monoclinic Au3InBi in P2/m | DFT (PBEsol) | average volume per atom: 22.3 Å^3/atom
NbSi7C8 in P3m1 | PET-OMat-S (machine-learned potential) | average volume per atom: 11.0 Å^3/atom
zinc-blende GaN in F-43m | GW (G0W0@PBE) | calculated energy gap: 2.42 eV; vs measured: band gap = 3.3 eV (cubic)
triclinic VAsO5 in P-1, (001)-plane biaxial strain: +3%, cell clamped out of plane | PBE+D3(BJ) | calculated energy gap: 1.22 eV
tetragonal Hf2Zr2TiN5 in I4mm | PET-OMAD-S (machine-learned potential) | frequency of the lowest Γ-point optical mode (negative values denote imaginary frequencies): 94.02 cm^-1
CdGeCO in R3m | SevenNet-0 (machine-learned potential) (remark: without LO-TO splitting) | highest optical phonon frequency at Γ: 622 cm^-1
tetragonal AgCuAl4 in I422 | PW91 | calculated energy gap: 0.00 eV
rhombohedral CoAl in R-3m, (0001)-plane biaxial strain: +1%, cell clamped out of plane | DFT-LDA | N(E) within ~0.2 eV of EF: 0.917 states/eV per atom | ⟨vF⟩: 2.554 10⁵ m/s | spin polarization near the Fermi level: -39.60 % | maximum atom-resolved spin moment: 1.272 μ_B
trigonal GeSi4C5 in P3m1 | revTPSS | calculated Eg^dir: 2.831 eV
LuSbAs in C2, +3% uniaxial strain along [010] | DFT (PBEsol) | cell length a: 5.737 Å | b lattice parameter: 5.806 Å | lattice parameter c: 16.79 Å | density: 8.826 g/cc | mean nearest-neighbour distance: 2.834 Å | d_min(As–first shell): 2.670 Å
trigonal HfZrN2 in P-3m1, lattice parameters set to HfMoN2 values | HSE06 hybrid DFT | calculated energy gap: 0.00 eV
TiCoAl2 in I4/mmm | r2SCAN+rVV10 | average volume per atom: 13.6 Å^3/atom
trigonal TaMo2N3 in P-3m1, at 9 GPa | PET-OMat-S (machine-learned potential) (remark: doubtful: it relaxed to a cell whose proportions differ from the given one's by over 8%) | average volume per atom: 10.1 Å^3/atom
wurtzite AlN | r2SCAN+D3(BJ) (remark: without LO-TO splitting) | highest optical phonon frequency at Γ: 747 cm^-1; vs measured: AlN (F-43m): highest zone-centre phonon = 646 cm⁻¹ (film, infrared spectroscopic ellipsometry)
zinc-blende ZnSe, (001) biaxial strain, ε = +1% | HSE06@PBE | calculated Eg^dir: 2.276 eV; vs measured: unstrained ZnSe (zincblende, F-43m): band gap = 2.7 eV (298 K)
monoclinic GaAlAsP in Pm, -4.5% [010] uniaxial strain, lateral dimensions fixed | HSE06@PBE | calculated Eg^dir: 1.643 eV
tetragonal CoPd3AgCd3 in P4mm | PET-OMat-S (machine-learned potential) | c44: 42.84 GPa
triclinic AgSnF6 in P-1 | DFT (PBEsol) | E_f: -1.92 eV atom⁻¹
trigonal SiGe in P3m1, (0001) biaxial strain, ε = +2.4% | GFN1-xTB (tight binding) | frequency of the lowest Γ-point optical mode (negative values denote imaginary frequencies): 57.78 cm^-1
trigonal BVCSn in P3m1 | revTPSS | calculated energy gap: 0.00 eV
hexagonal WMoS2Se2 in P-6m2, (0001)-plane biaxial strain: -4.5%, cell clamped out of plane | HSE06@PBE | calculated Eg^dir: 1.793 eV; vs measured: WMoS2Se2 (alloy, P63/mmc): optical gap = 1.74 eV (nanostructure, UV-Vis absorbance)
WMoS4, freestanding sheet, -1% in-plane uniaxial strain perpendicular to the shortest lattice vector | r2SCAN meta-GGA (remark: doubtful) | hole effective mass (harmonic mean over directions): 0.468 m_0
alpha-Al2O3 in R-3c, -3.6% biaxial strain in the (0001) plane, other dimensions held | DFT (PBE) | hole effective mass (harmonic mean over directions): 1.224 m_0 | strain energy Es: 47.08 meV/atom | half-trace of the in-plane stress tensor (compression negative): -25.26 GPa
RuNi2Si6 in I4/mmm, at 4.5 GPa | DFT (PBE) | N(E) within ~0.2 eV of EF: 0.279 states/eV per atom